With PBE+D3, we obtain for tetragonal CeC2 in I4/mmm a cell volume per atom of 14.5 Å3/atom. Measurements on CeC2 (I4/mmm) find a volume of 16.21 Å³/atom (diffraction). Calculations on tetragonal ZnF2 with PET-OMat (a learned potential that was trained on PBE), at its own relaxed structure and not DFT's yield a cell volume per atom of 12.2 Å3/atom. Measurements on it find a volume of 11.56 Å³/atom (293 K, diffraction). Calculations on K3YF6 in P21/c with HSE06+D3 yield a cell volume per atom of 18.1 Å3/atom. Calculations on 3C-GaP with revPBE yield a cell volume per atom of 21.3 Å3/atom. Measurements on GaP (F-43m) find a volume of 20.24 Å³/atom (diffraction). Calculations on ScCl3 in R-3 with B3LYP (remark: it relaxed far from the starting structure) yield a cell volume per atom of 44.7 Å3/atom. As measured, it has a volume of 26.11 Å³/atom (293 K, diffraction). Calculations on orthorhombic Ba5(BO3)3F in Pnma with r2SCAN yield a cell volume per atom of 16.2 Å3/atom. In the lab, it shows a volume of 16.12 Å³/atom (293 K, diffraction). With vdW-DF2, we obtain for jeppeite (K2Ti6O13) a cell volume per atom of 13.5 Å3/atom. When K2Ti6O13 (C2/m) is measured, the volume is 12.73 Å³/atom (diffraction). With r2SCAN, we obtain for monoclinic Ca2Ta2O7 in C2 a cell volume per atom of 12.9 Å3/atom. When Ca2Ta2O7 (Fd-3m) is measured, the volume is 12.67 Å³/atom (diffraction).